Computed values

## MoN2 (space group P-6m2), As-for-N substitution (As_N), sublattice concentration 1/36
DFT-PBEsol results
theoretical largest gap near E_F: 0.921 eV
theoretical energy separation between the highest filled and lowest empty states: 0.921 eV

## VY2O5 (space group C2/c), Ta-for-Y substitution (Ta_Y) (6-fold site), sublattice concentration 1/8
DFT-HSE06 results
remark: doubtful
theoretical largest gap near E_F: 2.302 eV

## hexagonal perovskite Nb4Ba5O15, Sb-for-Nb substitution (Sb_Nb) (3-fold site), sublattice concentration 1/4
SCAN+rVV10 results
theoretical largest gap near E_F: 2.612 eV
theoretical energy separation between the highest filled and lowest empty states: 2.612 eV
experiment: undoped Nb4Ba5O15 (layered perovskite, P-3m1): band gap = 3.85 eV

## H4Mn2P2SO9 (space group P1), well-separated dopants
HLE17 results
remark: not the ground state; doubtful
theoretical largest gap near E_F: 1.240 eV

## fergusonite NbYO4
DD-RSH-CAM results
theoretical largest gap near E_F: 6.281 eV
theoretical energy separation between the highest filled and lowest empty states: 6.281 eV
experiment: optical gap = 4.3 eV (luminescence excitation spectrum)

## LiNbO3-type TaLiO3
DFT-HSE06 results
theoretical largest gap near E_F: 5.429 eV
theoretical energy separation between the highest filled and lowest empty states: 5.429 eV
experiment: band gap = 4.8 eV (powder, UV-vis diffuse reflectance)

## Ga2Cd3GeO8 (space group Cm), neutral Cd vacancy (V_Cd) (site 2 of 3), supercell of 28 atoms
DFT-HSE06 results
theoretical largest gap near E_F: 1.478 eV
theoretical energy separation between the highest filled and lowest empty states: 0.559 eV
M_tot per cell: 2 μB
max. atomic spin moment m_s: 0.720 μB

## melilite-type MgBa2Ge2O7
DFT-r2SCAN results
theoretical largest gap near E_F: 4.407 eV
theoretical energy separation between the highest filled and lowest empty states: 4.407 eV